fluorite-type SnO2 by PET-OMat-S (machine-learned potential) (remark: without LO-TO splitting) → highest zone-center phonon frequency 504 cm-1; vs experiment: SnO2 (rutile, P42/mnm): highest zone-centre phonon = 779.5 cm⁻¹ (powder, 80 K, Raman spectroscopy)
trigonal MgGeNP (P3m1, #156), uniaxial strain ∥ [11-20]: +2% by PBEsol → static dielectric constant 11.4
Zr9Fe6CoIn14 (Fm-3m) by PBE → formation energy -0.24 eV/atom
tetragonal LiSbS2 (I4_1/amd, #141) by r2SCAN → energy relative to the P3m1 structure -93.53 meV/atom
trigonal ZrWC (P3m1, #156), biaxial ε∥ = -2.25%, (11-20) plane by r2SCAN → strain normal to the (11-20) plane 1.742 %
rock-salt RbBr (Fm-3m) by PBEsol → theoretical band gap 4.22 eV; vs experiment: optical gap = 6.6 eV (lowest absorption peak)
monoclinic TaNbO5 (Pm, #6), uniaxial strain ∥ [001]: -1% by PBEsol → theoretical smallest direct gap 2.777 eV
monoclinic Pd2Ni5 (C2/m, #12), in the ferromagnetic phase by r2SCAN (remark: doubtful: it includes the strain energy of another functional's geometry) → formation energy 0.04 eV/atom
CsCl-type LiAu (Pm-3m) by PBE (remark: doubtful) → mean Fermi velocity 8.854 10⁵ m/s
GaP by GFN1-xTB (tight binding) → shear modulus (Hill average) 39.31 GPa, Young's modulus (Hill average) 99.04 GPa, elastic constant C11 105.5 GPa, elastic constant C12 50.31 GPa, elastic constant C44 49.80 GPa, Poisson's ratio (Hill average) 0.260; vs experiment: shear modulus = 56 GPa (polycrystal, 298 K), Young's modulus = 142 GPa, C11 = 143.9 GPa (zinc blende), C12 = 62.53 GPa (zincblende, single crystal, 300 K, n-type, 1-8e16 cm-3), C44 = 71.6 GPa (293 K), Poisson's ratio = 0.305 (298 K)
NbP (P-6m2), +1.5% biaxial strain in the (0001) plane, other dimensions held by PBE → density of states within about 0.2 eV of the Fermi level 0.293 states/eV per atom, mean Fermi velocity 3.098 10⁵ m/s, energy relative to the unstrained cell 7.997 meV/atom, mean in-plane stress, positive in tension 5.214 GPa
monoclinic Al3In2N3Sb2 (Cm, #8) by PBEsol → formation energy -0.19 eV/atom
tetragonal Gd2Ag2In (P4/mbm, #127) by PBE+U → volume 25.0 Å³/atom
TiGeO4 (Cmmm) by r2SCAN+D3(BJ) → volume 9.8 Å³/atom
MoS2, ultrathin sheet, with the lattice vectors of MoSe2 by PET-OMAD-S (machine-learned potential) (remark: without LO-TO splitting) → highest zone-center phonon frequency 441 cm-1
monoclinic MnFeNi2 (C2/m, #12) by PBE (remark: not the ground state) → formation energy 0.08 eV/atom
monoclinic Zr2TiGeO8 (Cm, #8) by r2SCAN → shortest distance from Zr to its first shell of neighbours 1.968 Å, longest distance from Zr to its first shell of neighbours 2.249 Å
rhombohedral ordered In0.5Al0.5P0.5As0.5 (R3m, #160) by LDA (remark: doubtful) → mean electron effective mass 0.08 m_e
cubic perovskite RbPbCl3 (Pm-3m), at 1 GPa by r2SCAN → theoretical smallest direct gap 2.280 eV
monoclinic MgGeN2 (P2_1/c, #14), biaxial ε∥ = -1%, (010) plane by PET-OMAD-S (machine-learned potential) → volume 12.3 Å³/atom
La2GeBr2, sheet, +0.8% biaxial strain in its plane by HSE06@PBE → ionization energy 4.80 eV
CuPt-ordered In0.5Ga0.5P (R3m, #160), biaxial ε∥ = -2%, (0001) plane by LDA → lowest optical phonon at the zone centre (negative if imaginary) 60.99 cm⁻¹
half-Heusler ScNiBi by PBE → theoretical band gap 0.19 eV
hexagonal RbGaTe2 (P6_3/mmc, #194) by PBEsol → shear modulus (Hill average) 10.73 GPa, Young's modulus (Hill average) 28.94 GPa, elastic constant C11 44.66 GPa, elastic constant C12 32.09 GPa, elastic constant C13 17.62 GPa, elastic constant C33 62.77 GPa